Calculated properties

Q: What does MACE-MPA-0 (machine-learned potential) give for Cu3AuIn5Sn3 (space group Cm)?
A: The formation energy from the elements is -0.1 eV/atom.

Q: What does r²SCAN give for HfTiCu (110) (space group P4/mmm) (8.6 Å film)?
A: The D(E) averaged from about 0.2 eV below to about 0.2 eV above EF is 1.115 states/eV per atom.

Q: What does SOGGA give for ZnInGeAs3 (010) (space group Cm) (4.1 Å film) (remark: doubtful: it includes the strain energy of another functional's geometry)?
A: The surface energy per unit area is 0.5 J/m².

Task: estimate the LDA result for a neutral vacancy on the phosphorus sublattice (site 2 of 3) in In2PSb (space group Pm) (24-atom cell, from the pure elements) (remark: doubtful: it includes the strain energy of another functional's geometry).
Answer: E_form 2.5 eV

Q: What does MS-B86bl give for TaNb2Mo3 (010) (space group Amm2) (8.0 Å film)?
A: The workfunction is 3.6 eV.

Task: estimate the r²SCAN-L result for a neutral Se vacancy in PbSnSSe (space group P2/m) (32-atom cell).
Answer: theoretical E_gap (HOMO-LUMO) 0.161 eV

Q: What does PBEsol+DMFT give for Ga substituting for Si in FeCoSi (space group Pnma) (25% Ga)?
A: The largest persistent d-electron local moment in the paramagnet is 1.702 μ_B and the maximum instantaneous local moment of a d shell is 2.236 μ_B.

Task: estimate the r²SCAN result for Pb2HgO2Cl2 (010) (space group C2/m) (5.8 Å film).
Answer: electron affinity (EA) 3.1 eV

Q: What does r²SCAN-L give for a neutral Se-on-Te antisite in ZrPtSe2Te2 (space group P-3m1) (24-atom cell)?
A: The D(E) averaged from about 0.4 eV below to about 0.4 eV above EF is 0.298 states/eV per atom.

Task: estimate the r²SCAN result for TaVMo6 (space group P4/mmm).
Answer: D(E) averaged from about 0.4 eV below to about 0.4 eV above EF 0.495 states/eV per atom

Task: estimate the HSE06 result for Cs2IrBr5 (space group P4/mmm).
Answer: net magnetic moment μ 0.0 μB per atom

Task: estimate the CHGNet 0.3.0 (machine-learned potential) result for NbVO5 (space group P21/m) (remark: without LO-TO splitting).
Answer: maximum zone-center phonon frequency (no LO-TO splitting) 921 cm^-1

Q: What does HISS give for a (110) film of TaRh2Al (about 10 Å thick, with In for the outermost Al) (remark: doubtful)?
A: The D(E) averaged from about 0.2 eV below to about 0.2 eV above EF is 0.544 states/eV per atom.

Task: estimate the HISS result for Sr2PbSnO6 (010) (space group P21/c) (11.8 Å film) (remark: doubtful: it includes the strain energy of another functional's geometry).
Answer: surface energy per unit area 1.2 J/m²

Q: What does r²SCAN+D3(BJ) give for neutral tin on the titanium site (site 2 of 2) in ZrTi2SnS8 (space group P2/m) (24-atom cell, from the pure elements)?
A: The E_form is 3.3 eV.

Task: estimate the r²SCAN result for CsRbPbCd2Se4 (space group Cm).
Answer: formation energy from the elements -1.0 eV/atom

Task: estimate the MACE-MPA-0 (machine-learned potential) result for V2Pt3 (110) (space group I4/mmm) (3.8 Å film).
Answer: surface energy per unit area 2.2 J/m²

Task: estimate the r²SCAN result for Nb6Ru7 (10-11) (space group R-3m) (8.7 Å film).
Answer: workfunction 4.0 eV

Task: estimate the PBEsol result for VZnCd2Ga3 (space group C2/m).
Answer: polycrystalline shear wave velocity 2.632 km s⁻¹ and elastic Debye temperature θD 336.6 K

Task: estimate the HSE06 result for a thin film exposing the (010) face of Sc3Sb2Te (about 12 Å thick ({110} on the underlying cubic axes), with Nb for the outermost Sb).
Answer: workfunction 3.6 eV

Q: What does SOGGA give for CaIrFeGe2 (100) (space group I-4m2) (8.1 Å film) (remark: doubtful: it includes the strain energy of another functional's geometry)?
A: The surface energy per unit area is 1.7 J/m².

Q: What does HSE06 give for a free-standing 2D crystal of HfTiS2Se2?
A: The theoretical widest band gap in the vicinity of the Fermi level is 0.873 eV and the theoretical E_gap (HOMO-LUMO) is 0.873 eV.

Task: estimate the HISS result for TiMn2Ga5 (100) (space group I4/mmm) (3.8 Å film) (remark: doubtful: it includes the strain energy of another functional's geometry).
Answer: surface energy per unit area 1.2 J/m²

As measured, undoped Ag3AsO4 (P-43n) has a band gap of 1.6 eV (powder).
Q: What does HSE06 give for a gold substitutional on silver in Ag3AsO4 (space group R3c) (1 in 12)?
A: The theoretical widest band gap in the vicinity of the Fermi level is 1.499 eV and the theoretical E_gap (HOMO-LUMO) is 1.499 eV.

Task: estimate the r²SCAN+SOC result for Ca substituting for La in La4AgGa (space group P4/mcc) (1 in 16).
Answer: ΔE_sub 0.1 eV

Task: estimate the HISS result for a (0001) film of MnPt2Ni9 (about 12 Å thick ({111} on the underlying cubic axes), with Pd for the outermost Ni) (remark: doubtful).
Answer: D(E) averaged from about 0.2 eV below to about 0.2 eV above EF 0.239 states/eV per atom

Q: What does PET-MAD-S 1.6 (machine-learned potential) give for BaCu2Al (010) (space group Pmmn) (6.9 Å film)?
A: The surface energy per unit area is 1.0 J/m².

Task: estimate the LDA result for ZrTiSi2 (100) (space group Pmn21) (3.7 Å film).
Answer: workfunction 4.3 eV

Task: estimate the PBEsol+DMFT result for Zn substituting for Si in Co3Si (space group I4/mcm) (1 in 8).
Answer: largest persistent d-electron local moment in the paramagnet 0.491 μ_B and maximum instantaneous local moment of a d shell 1.485 μ_B

Q: What does PET-OMat-S (machine-learned potential) give for neutral rhodium on the cobalt site in RhCo3 (space group P63/mmc) (24-atom cell, Co-rich)?
A: The E_form is 0.1 eV.

Task: estimate the r²SCAN result for Ag2NiGaF8 (space group Cmmm).
Answer: D(E) averaged from about 0.4 eV below to about 0.4 eV above EF 0.322 states/eV per atom, spin polarisation in the vicinity of the Fermi level 50.10 % and highest spin magnetic moment among all atomic sites 1.541 μ_B

Task: estimate the r²SCAN result for a neutral Ga-on-As antisite (next to 2 Al and 2 Ga) in Ga4Al3As7 (space group R3) (56-atom cell, from the pure elements) (remark: doubtful).
Answer: E_form 3.0 eV